Computed values

formula  space group  case  theory  theoretical Eg [eV]  experiment
AlGaIn2O6  R3  +2% biaxial strain in the (11-20) plane  HSE06@PBE  3.52  -
SiGe5N8  Pm  -3% biaxial strain in the (010) plane  HSE06@PBE  4.36  -
tetragonal TiBaO3  -  -1.2% biaxial strain in the (001) plane  DFT-PBE  1.80  unstrained TiBaO3 (tetragonal, P4mm): band gap = 3.3 eV
ZB InP  -  -  HSEsol  1.38  band gap = 1.34 eV (zincblende, 300 K, direct)
BiNaO2  R-3m  -  DFT (r2SCAN)  1.31  -
AlGaF6  R-3  +2.25% biaxial strain in the (0001) plane, other dimensions held  HSE06@PBE  7.85  -
NbTaY2O8  C2  -  DFT-PBE  3.71  -
Al6NP3Sb2  P3m1  at 3 GPa  SCAN  0.00  -
GaAlO3  R-3  -  PBE0@PBE  6.20  GaAlO3 (alloy, R-3c): band gap = 6.45 eV (film, XPS energy-loss onset)
AgTaO3  R-3c  -0.75% uniaxial strain along [0001]  LDA (VWN)  1.73  -
GaYN2  P3m1  -  hybrid DFT (HSE06)  2.09  -
orthorhombic SnS  Pnma  -2.4% biaxial strain in the (100) plane  HSE06@PBE  0.90  unstrained SnS (orthorhombic, Pnma): band gap = 1.08 eV (single crystal, 300 K, indirect, optical absorption)